Lattice constant c, by material and method

hexagonal Na3Sb (P63/mmc)
- calculated, PBE0: 9.48 Å
- calculated, PBEsol: 9.444 Å
- calculated, vdW-DF3-opt2: 9.442 Å
- calculated, HSE06: 9.463 Å
- calculated, LDA: 9.261 Å
- calculated, r²SCAN: 9.478 Å
- calculated, r2SCAN+D3: 9.37 Å
- calculated, PBE: 9.54 Å
- measured: 9.52 Å (DO18)

MgAl2H8 (P-3m1)
- calculated, rev-vdW-DF2: 5.793 Å
- measured: 5.858 Å (powder X-ray diffraction)
- measured: 5.854 Å (trigonal)
- measured: 5.84 Å (8 K, X-ray and neutron powder diffraction)

SrGaSn (P63/mmc)
- calculated, r²SCAN: 18.93 Å
- calculated, PBEsol: 18.3 Å
- measured: 18.664 Å (diffraction)

VSe (P63/mmc)
- calculated, PBEsol: 5.761 Å
- measured: 5.988 Å (powder)

EuAu2Ge2 (I4/mmm)
- calculated, PBEsol: 10.34 Å
- measured: 10.34 Å (single crystal, single-crystal X-ray diffraction)

SmTlTe2 (R-3m)
- calculated, PBEsol: 23.47 Å
- measured: 24.24 Å (α-NaFeO2 type)

RbFe2As2 (I4/mmm)
- calculated, PBEsol: 14.52 Å
- calculated, r²SCAN: 15.46 Å
- measured: 14.45 Å (single crystal, X-ray diffraction)
- measured: 14.46 Å (tetragonal ThCr2Si2 type, single crystal, 300 K, four-circle X-ray diffraction)
- measured: 14.464 Å (tetragonal ThCr2Si2 type, 300 K, powder X-ray diffraction)

SrCrF6 (R-3m)
- calculated, r²SCAN: 6.843 Å
- calculated, PBEsol: 6.799 Å
- measured: 6.863 Å (diffraction)

Ce2O2S (P-3m1)
- calculated, PBEsol: 6.685 Å
- calculated, PBE: 6.805 Å
- measured: 6.833 Å (La2O3 type)
- measured: 6.83 Å (Ce2O2S type)

HfSiO4 (I41/amd)
- calculated, PBE: 6.014 Å
- calculated, PBEsol: 5.961 Å
- calculated, HSE06: 5.947 Å
- calculated, r²SCAN: 5.966 Å
- calculated, LDA: 5.922 Å
- measured: 5.963 Å (zircon-type tetragonal, earlier structure determination)

GdMn2Ge2 (I4/mmm)
- calculated, PBE: 10.89 Å
- measured: 10.9 Å (ThCr2Si2 type, powder, X-ray diffraction)

chalcopyrite AgAlS2 (I-42d)
- calculated, r2SCAN+D4: 10.29 Å
- calculated, PBEsol: 10.45 Å
- calculated, rVV10: 10.45 Å
- calculated, r²SCAN: 10.34 Å
- calculated, LDA: 10.41 Å
- calculated, HSE06: 10.38 Å
- calculated, PBE0: 10.38 Å
- calculated, PBE: 10.5 Å
- measured: 10.28 Å (chalcopyrite, 298 K)
- measured: 10.13 Å (chalcopyrite)
- measured: 10.26 Å

CeAgSb2 (P4/nmm)
- calculated, PBEsol: 10.18 Å
- measured: 10.722 Å (single crystal, single-crystal XRD)
- measured: 10.699 Å (tetragonal ZrCuSi2 type)
- measured: 10.69 Å (polycrystal, quoted from Sologub et al.)

HgGa2Te4 (I-42m)
- calculated, r²SCAN: 12.64 Å
- measured: 12.037 Å (β)

LaIrP (I41md)
- calculated, PBEsol: 14.21 Å
- calculated, r²SCAN: 14.27 Å
- measured: 14.278 Å (X-ray diffraction)

CaPd2Si2 (I4/mmm)
- calculated, PBEsol: 9.846 Å
- calculated, PBE: 9.909 Å
- calculated, r²SCAN: 9.886 Å
- measured: 9.77 Å